Computed values

Compound & Symmetry & System & Functional & Remark & Result & experimental value \\
\hline
SrMg3C8 & Cm & - & BEEF-vdW & doubtful: it includes the strain energy of another functional's geometry & E$_f$ 0.20 eV atom⁻¹ & - \\
Ag$_2$CdSiS$_4$ & #31 & substitutional Bi impurity at the S site (site 1 of 3), 1 in 16 & AM05 & doubtful: it includes the strain energy of another functional's geometry & substitution energy 2.36 eV & - \\
double perovskite Ca2FeMoO6 & - & - & DFT-HSE06 & doubtful & calculated energy band gap 0.00 eV & - \\
lead dioxide (PbO$_2$) & #62 & - & MS-B86bl & - & density of states N(E) averaged over approximately E$_F$ ± 0.4 eV 0.604 states/eV per atom & - \\
TiNb$_2$Ru$_3$ & #164 & (11$\bar{2}$0) face, 8.8 Å film & r²SCAN+D3(BJ) & - & workfunction 4.48 eV & - \\
Zr4GeSi & P4/mcc & - & r²SCAN+SOC & - & density of states N(E) averaged over approximately E$_F$ ± 0.4 eV 0.518 states/eV per atom & - \\
YScIr & #189 & - & DFT-PBEsol & - & V/N 21.1 Å³ per atom & - \\
Y6PtIn2 & P-62m & neutral In vacancy, 27-atom cell & DFT-PBEsol & - & density of states N(E) averaged over approximately E$_F$ ± 0.4 eV 1.380 states/eV per atom & - \\
IrNiCuAl & #216 & (110) face, 8.2 Å film & DFT-r2SCAN & - & density of states N(E) averaged over approximately E$_F$ ± 0.2 eV 0.661 states/eV per atom & - \\
FeCo$_4$Pd$_2$Pt$_3$ & #25 & - & DFT-PBEsol & - & density of states N(E) averaged over approximately E$_F$ ± 0.4 eV 1.121 states/eV per atom; spin polarisation of the electronic states near the Fermi level -59.08 %; maximum site-projected spin moment 2.909 μ_B; mixing enthalpy with respect to Pmmm FeCo$_4$Pt$_5$ and Pmmm FeCo$_4$Pd$_5$ -4.161 meV atom⁻¹ & - \\
Ag$_2$ZrCl$_6$ & #148 & (0001) face, 17.5 Å film & DFT-r2SCAN & - & E$_{surf}$ 0.03 J/m^2 & - \\
hafnium triselenide (HfSe$_3$) & - & neutral missing Hf atom in a sheet, 32-atom cell & r²SCAN+SOC & doubtful & workfunction 5.59 eV & - \\
La3Cr2N6 & I4/mmm & (101) surface, 3.7 Å film & DFT-HSE06 & - & density of states N(E) averaged over approximately E$_F$ ± 0.2 eV 0.069 states/eV per atom; spin polarisation of the electronic states near the Fermi level 100 % & - \\
AgBSe$_2$ & #2 & 2D slab, 1 layer & N12-SX & - & calculated E$_g$^dir 2.472 eV; directional harmonic mean hole mass ⟨1/m$_h$*⟩⁻¹ 1.762 m_0 & - \\
WN2 & P6422 & - & DFT-PBEsol & - & V/N 20.8 Å³ per atom & WN2 (R-3m): volume 13.18 Å³/atom (diffraction) \\
Ti$_2$NbRu$_6$Al$_3$ & #164 & (10$\bar{1}$0) face, 3.7 Å film & optPBE-vdW & doubtful: it includes the strain energy of another functional's geometry & E$_{surf}$ 2.67 J/m^2 & - \\
Sc2NbZn & P4/mmm & (110) surface, 4.3 Å film & rVV10 & - & workfunction 3.81 eV & - \\
6R-TaS2 & R3m & Mn substituting for Ta (site 1 of 2), 1 in 8 & HSEsol & doubtful & net magnetic moment of the simulation cell (spin only) 1.998 μ_B & - \\
Hf2Ni2Au & P4/mbm & (100) surface, 6.9 Å film & DFT-r2SCAN & - & calculated energy band gap 0.00 eV & - \\
HfNb$_2$Si$_2$C$_5$ & #8 & substitutional vanadium impurity at the Nb site (site 1 of 2), 1 in 6 & SCAN+rVV10 & - & density of states N(E) averaged over approximately E$_F$ ± 0.4 eV 0.323 states/eV per atom & - \\
La$_2$Cr$_2$C$_3$ & #12 & - & DFT-HSE06 & - & density of states N(E) averaged over approximately E$_F$ ± 0.4 eV 0.452 states/eV per atom & - \\
zirconium digermanide (ZrGe$_2$) & #180 & - & WC & - & density of states N(E) averaged over approximately E$_F$ ± 0.4 eV 0.453 states/eV per atom & - \\
Fe2Co2Ge & - & (0001) film, about 12 Å thick (on the ordered crystal's own axes), with Ru for the outermost Fe & DFT-r2SCAN & - & workfunction 4.11 eV & - \\
gallium tantalate (GaTaO$_4$) & #109 & (100) face, 9.8 Å film & DFT-r2SCAN & - & CBM depth below vacuum 5.32 eV & - \\
Sc$_3$NiAl$_5$ & #189 & (10$\bar{1}$0) face, 11.6 Å film & SG4 & doubtful: it includes the strain energy of another functional's geometry & E$_{surf}$ 1.71 J/m^2 & - \\
ordered In$_{0.875}$Al$_{0.125}$N & #156 & neutral O in an interstitial position, 48-atom cell & B3PW91 & - & calculated largest energy gap near the Fermi level 1.361 eV; calculated ε(lowest unoccupied) − ε(highest occupied) 1.361 eV & - \\
La$_3$RhAu & #63 & (110) face, 11.7 Å film & DFT-PBEsol & - & density of states N(E) averaged over approximately E$_F$ ± 0.2 eV 1.113 states/eV per atom & - \\
MgCuP & #216 & neutral antisite Cu on the Mg sublattice, 24-atom cell, from the pure elements & SCAN & doubtful: it includes the strain energy of another functional's geometry & formation energy 1.40 eV & - \\
TiNiCuZn & #216 & substitutional Fe impurity at the Cu site, 1 in 8 & DFT-HSE06 & - & substitution energy 0.59 eV & - \\
Zr3PdZn2 & P4/mmm & - & DFT-r2SCAN & - & E$_f$ -0.40 eV atom⁻¹ & - \\
ordered AlAs$_{0.5}$Sb$_{0.5}$ & #6 & substitutional Si impurity at the Al site (site 1 of 6), 1 in 12 & r²SCAN+D4 & doubtful: it includes the strain energy of another functional's geometry & substitution energy 1.79 eV & - \\
YFBr2 & - & neutral Br vacancy in a sheet, 36-atom cell, from the pure elements & BEEF-vdW & doubtful: it includes the strain energy of another functional's geometry & formation energy 4.08 eV & - \\